Calculated properties

- GeSi8C3 (Cm), ε_[001] = +1%, uniaxial: rev-vdW-DF2 volume 16.3 Å³/atom
- YPb2 (P6/mmm): DFT (PBEsol) volume 28.7 Å³/atom; vs measured: YPb2 (Cmcm): volume = 27.77 Å³/atom (diffraction)